DFT results

alpha-quartz-type BeF2 | HSE06 | calculated minimum direct band gap: 11.17 eV
trirutile-type Al2TeO6 | r2SCAN+rVV10 | cell volume per atom: 9.6 A^3/atom
Ta2O5 (C2/m) | r2SCAN, with faces that a learned potential relaxed and DFT didn't | formation energy of a 5 nm nanoparticle from MLIP-relaxed slabs (no DFT relaxation): -2.925 eV/atom
Sc6Al2N (Fm-3m), (111) surface | r2SCAN | vacuum work function: 3.83 eV
Pb3BiRu4O14 (C2, No. 5) | r2SCAN (remark: the magnetic order is undecided) | magnetic moment per atom: 0.00 Bohr magnetons per atom
SrScHf2N4 (C2/m, No. 12), (101) face | r2SCAN | vacuum work function: 1.67 eV
Hf7O11N2 (P1) | r2SCAN+rVV10 | cell volume per atom: 11.3 A^3/atom
NbTc2Si (P42/n) | PBEsol | crystallographic density Dx: 8.96 g/cc | energy above the lowest-energy combination of other phases: 152 meV atom⁻¹ | electronic density of states at the Fermi level N(EF): 0.77 per eV per atom
Mn9Cu2Al5 (R-3m, No. 166), (10-11) face | r2SCAN | specific surface energy: 1.70 J/m^2
monoclinic NbO(PO4) (P21/c) | HSE06 | cell volume per atom: 14.4 A^3/atom [observed: volume 14.10 Å³/atom (diffraction)]
YZr2N (P-3m1) | r2SCAN | crystallographic density Dx: 5.99 g/cc | energy above the lowest-energy combination of other phases: 106 meV atom⁻¹ | E_coh per atom: 6.00 eV/atom | electronic density of states at the Fermi level N(EF): 0.42 per eV per atom
Cd4ZnO5 (Cmc2_1, No. 36), (170) face | r2SCAN+rVV10 | specific surface energy: 1.04 J/m^2
Ca3Ga3Ge3O14 (P321, No. 150) | r2SCAN | bulk modulus B: 112 GPa
LiAl5Sb4Te2 (C2, No. 5) | HSE06 | calculated minimum direct band gap: 1.86 eV | calculated Eg^SOC: 1.64 eV
La2AlRuO6 (P2_1/c, No. 14), (211) face | r2SCAN | specific surface energy: 1.36 J/m^2
CsNa2P11 (P21) | r2SCAN | ΔHf: -0.34 eV/atom